NiAl2O4 in I41/amd, Sc substituting for Al, 1 in 8 / HSE06 hybrid DFT / net μ_spin per cell: 8 μ_B / maximum atom-resolved spin moment: 1.726 μ_B
Sc5ZrIn4 in P4/mmm, (110) surface, 9.3 Å film / r2SCAN meta-GGA / work function: 3.7 eV
Cs2Ba3Cu2Sb2S10 in P-1, no. 2, Ge-on-Sb substitution (GeSb), 1 of 4 replaced / DFT (PBEsol) / energy of substitution: 0.4 eV
Cd3Zn3Se5Te in Cm, no. 8, In-on-Cd substitution (InCd) (site 2 of 3), 1 of 9 replaced / HSE06 hybrid DFT / calculated largest energy gap near the Fermi level: 1.433 eV / calculated energy separation between the highest filled and lowest empty states: 0.000 eV
BaPdZnAl(11-20) in R3m, no. 160, d_slab = 6.5 Å / WC / work function: 2.4 eV
Nb2TiSiC4 in P3m1, no. 156, vanadium-on-Nb substitution (site 2 of 2), 1 of 8 replaced / PET-MAD-S 1.6 (machine-learned potential) / energy of substitution: 0.1 eV
Zr2Si in I4/mcm, Rh substituting for Zr, 1 in 16 / r2SCAN meta-GGA / D(E) averaged from about 0.4 eV below to about 0.4 eV above EF: 0.575 states/eV per atom
HgSbTeI(010) in Cm, no. 8, d_slab = 6.4 Å / DFT (PBEsol) / EA: 4.0 eV
WVO4(010) in Pbcn, no. 60, d_slab = 16.6 Å / r2SCAN meta-GGA (remark: not the ground state) / maximum atom-resolved spin moment: 2.155 μ_B
Mg2CdHgTe4 in P3m1, (11-20) surface, 6.9 Å film / HISS / IP: 6.2 eV
ordered GeS0.5Te0.5, sheet / DFT-LDA (remark: doubtful) / IP: 4.5 eV
CdI2-type hafnium disulfide, Pd-on-Hf substitution (PdHf), 1 of 9 replaced / DSH / calculated largest energy gap near the Fermi level: 1.747 eV / calculated energy separation between the highest filled and lowest empty states: 1.747 eV; vs experimental value: undoped HfS2 (1T layered, P-3m1): band gap = 2.0 eV
HfNb5Mn4Ru2 in I4mm, far pair / DFT (PBEsol) / D(E) averaged from about 0.4 eV below to about 0.4 eV above EF: 0.632 states/eV per atom / E(pair) − E(isolated defects): -0.160 eV
Cd4SSeTe2 in Pmm2, no. 25, neutral Se-on-Te antisite (SeTe), 32-atom cell, chemical potentials of the pure elements / DFT-LDA (remark: doubtful: it includes the strain energy of another functional's geometry) / E_f: -0.3 eV
Fe2Co2Al7 in C2/m, (010) surface, 3.7 Å film / HSE03 / D(E) averaged from about 0.2 eV below to about 0.2 eV above EF: 0.382 states/eV per atom / degree of spin polarisation around EF: 8.16 % / maximum atom-resolved spin moment: 2.637 μ_B
InGa2P3 in Pmn2_1, no. 31 / RS-DDH / calculated largest energy gap near the Fermi level: 1.869 eV / calculated energy separation between the highest filled and lowest empty states: 1.869 eV
Co4PdNi in P3m1, no. 156 / DFT (PBEsol) / formation enthalpy: 0.1 eV atom⁻¹
Ru3RhAl4(110) in P4/mmm, no. 123, d_slab = 6.3 Å / DFT (PBEsol) / D(E) averaged from about 0.2 eV below to about 0.2 eV above EF: 0.903 states/eV per atom
BaSi2TeO8 in C2/m, Bi substituting for Si, 1 in 6 / r2SCAN+D3(BJ) / net μ_spin per cell: 1 μ_B / maximum atom-resolved spin moment: 0.562 μ_B
Mn2ZnC(10-10) in P6_3/mmc, no. 194, d_slab = 4.9 Å / DFT (PBEsol) / D(E) averaged from about 0.2 eV below to about 0.2 eV above EF: 0.701 states/eV per atom / maximum atom-resolved spin moment: 2.419 μ_B
Y3Ir2Pd in C2/m, no. 12, Ni-on-Pd substitution (NiPd), 1 of 4 replaced / r2SCAN meta-GGA / energy of substitution: 1.2 eV
RuCuAl in F-43m, no. 216, Mo-on-Ru substitution (MoRu), dopant: Mo, 25% / DFT-LDA (remark: doubtful: the moment doesn't fit the electron count, so bands are partly filled on this k-mesh) / net μ_spin per cell: 0.804 μ_B / maximum atom-resolved spin moment: 0.201 μ_B
TiSi2C3(11-20) in P3m1, no. 156, d_slab = 4.7 Å / DFT (PBEsol) / work function: 4.5 eV
SrAgIn2 in Cmcm, neutral Ag vacancy, 32-atom cell / EV93 / D(E) averaged from about 0.4 eV below to about 0.4 eV above EF: 0.423 states/eV per atom
CaScAuTe3 in P2_1/m, no. 11 / DFT (PBEsol) / calculated VBM–CBM gap: 0.0 eV
low quartz (silica), Bi-on-Si substitution (BiSi), 1 of 9 replaced / r2SCAN meta-GGA / net μ_spin per cell: 1 μ_B / maximum atom-resolved spin moment: 0.305 μ_B
Cs2RbScF6(110) in Fm-3m, no. 225, d_slab = 13.2 Å / DFT-LDA / EA: 1.3 eV
AgAl5(10-10) in P-3m1, no. 164, d_slab = 7.4 Å / DFT-LDA (remark: doubtful: it includes the strain energy of another functional's geometry) / surface energy per unit area: 1.0 J m⁻²
Hf3Co2Au3(10-10) in P-62m, no. 189, d_slab = 12.0 Å / N12 (remark: doubtful: it includes the strain energy of another functional's geometry) / surface energy per unit area: 2.4 J m⁻²
Sc6Se5(010) in C2/m, no. 12, d_slab = 11.3 Å / MVS / work function: 3.3 eV
Zr4Co4AlGa in C2/m / BEEF-vdW / D(E) averaged from about 0.4 eV below to about 0.4 eV above EF: 0.950 states/eV per atom
AgCoF4 in Cmmm, no. 65, Ir-on-Co substitution (IrCo), 1 of 4 replaced / r2SCANh (remark: not the ground state) / calculated energy separation between the highest filled and lowest empty states: 0.000 eV / net μ_spin per cell: 12 μ_B / maximum atom-resolved spin moment: 3.230 μ_B